Ge-substituted Pca2₁ Hf$_{0.5}$Zr$_{0.5}$O$_2$, 6.25% of cation sites, -1% biaxially strained (111) film, disorder represented by a single Hf$_{15}$Zr$_{15}$Ge$_2$O$_{64}$ SQS, concerted polarization flip along the tetragonal pathway by HSE06 on r2SCAN+rVV10 geometries (remark: the tetragonal structure is distorted) -> theoretical E$_g$ (at the transition state) 5.8 eV
beta-gallia (space group No. 12), Ti dopant on a Ga site, 1×10²⁰ defects per cm³ on octahedral gallium sites, each of charge +1, ignoring scattering by free electrons and holes, mean over crystal directions by PBEsol (partly with r2SCAN force constants) + T-matrix and Boltzmann transport (remark: the same calculation in r2SCAN missed its lab check on dopants that give free carriers; the change in the bonds probably reaches beyond the atoms calculated) -> lattice thermal conductivity at room temperature with defect scattering from the mass difference only 16.8 W/m·K
bare (001) surface of C54-TiSi$_2$, surface Ti atom (bonded to H and 8 Si; level with the adsorbate-free surface's top heavy atom) beside intact adsorbed trisilylamine, adsorption density 0.64 nm⁻² by PBEsol ΔSCF on r2SCAN+rVV10 geometries (remark: its lab check passed, but had no case like this; the thin slab distorts; the surface is metastable, as it has a lower form; at best metastable, as a reacted form is lower; a bond of the surface opens) -> Ti 2p3/2 CLS relative to the substrate component 0.30 eV
gaseous InMe(NH3)⁻, doublet, in loosely held pieces, anion of: ammine(methyl)indium by ωB97X-D3(BJ) (remark: the ion is at best metastable) -> zero-point energy correction 1.899 eV
the gas-phase ligand exchange MoO2I2 + Si2H6 → MoH(O)2I + SiH3SiH2I by r2SCAN-D4//ωB97X-D3(BJ) (remark: not checked against measurements) -> reaction enthalpy ΔH$_r$ (298 K) 63.4 kJ mol⁻¹
gaseous Nb(SH)5, name: pentakis(sulfanyl)niobium by ωB97M-V without VV10//ωB97X-D3(BJ) -> μ 1.17 D
anatase TiO2 with 1 Ba for Ti and 2 F for O in 16 formula units, lowest arrangement found, stress-free, space group P-4m2 by GGA-PBEsol (remark: not checked against measurements) -> lowest non-acoustic phonon frequency at the gamma point (48-atom cell, LO-TO splitting omitted) 44 cm^-1, highest Γ-point optical phonon frequency (48-atom cell, without LO-TO splitting) 827 cm^-1
clean Ge(001)-(2×1) with a top layer of Si, reaction AsH3(g) → AsH2* + H* (dissociative adsorption) at the two atoms of one dimer (bare Si and bare Si), 2.56 nm² surface cell by r2SCAN+rVV10 -> TS distance between the As and Si atoms that become bonded 2.40 Å, TS distance between the H and Si atoms that become bonded 2.14 Å, TS bond length of the As–H bond that is cleaved 1.64 Å, lower bound on the imaginary vibrational wavenumber of the transition state 825 cm^-1
the aqueous cleavage of the Si-N bond of Si(NH2)(OH)2-N(SiH3)2 (a cluster model of silicon nitride) by OH⁻, 3 further explicit waters, etchant at 1 mol/L, associative path by ωB97M-V/C-PCM//B3LYP-D4 (remark: this method missed its lab check) -> Gibbs free energy of the reactant complex relative to the separated reactants at 25 °C -5.7 kJ mol⁻¹, Gibbs free energy difference ΔG at 25 °C of transition state 1 (Si-O formation accompanied by H transfer) with respect to the sum of the isolated reactants 40.6 kJ mol⁻¹, Gibbs free energy of the first intermediate (adduct) relative to the separated reactants at 25 °C 15.0 kJ mol⁻¹, Gibbs free energy change from the isolated reactants to the second transition state (hydrogen transfer) at 25 °C 32.5 kJ mol⁻¹, Gibbs free energy of the second intermediate (adduct) relative to the separated reactants at 25 °C 21.9 kJ mol⁻¹, relative Gibbs energy of intermediate 3 (adduct, 25 °C, separated reactants = 0) 0.2 kJ mol⁻¹
InPd$_5$As (space group No. 123) by r²SCAN -> a-axis length 4.013 Å, c-axis length 7.025 Å; vs observed: a = 3.987, c = 6.985 Å (powder XRD)
an N dangling bond (backed by two Ga and one Al) near the interface of SiO2 on the polar faces of Al0.25Ga0.75N, 0.8 Å into the Al0.25Ga0.75N from interface 2, the N face, (000-1), of Al0.25Ga0.75N against SiO2, total charge +1, reaction: N-H + H on an anion → bare N + H2 by HISS (remark: one path at one site in one model; not checked against measurements) -> reactant-state energy relative to the separated neutral dangling bond, H$_2$ gas molecule and hole at the top of the Al$_{0.25}$Ga$_{0.75}$N valence band -5.72 eV
the aqueous cleavage of the Zn-O bond of Zn(OH)(H2O)2-OZn(OH)(H2O)2 (a cluster model of an oxide of In, Ga, Zn or Sn, such as IGZO or ITO) by H3PO4, 3 further explicit waters, etchant at 1 mol/L, a path on which the metal first binds the new group by LC-ωPBE-D3(BJ)/SMD//B3LYP-D4 (remark: this method missed its lab check; the change with temperature is unreliable; the metal has fewer neighbors than in many solids, so may react far more easily than its film; the metal may hold too few waters; ωB97M-V's barriers on metals are below measured ones; forms with a further bridge, which can be much lower, were left out) -> log10 of the pseudo-first-order Eyring rate constant per bond in s⁻¹ at 80 °C and 1 mol/L etchant 9.3, log10 of the pseudo-first-order Eyring rate constant per bond in s⁻¹ at 160 °C and 1 mol/L etchant 10.0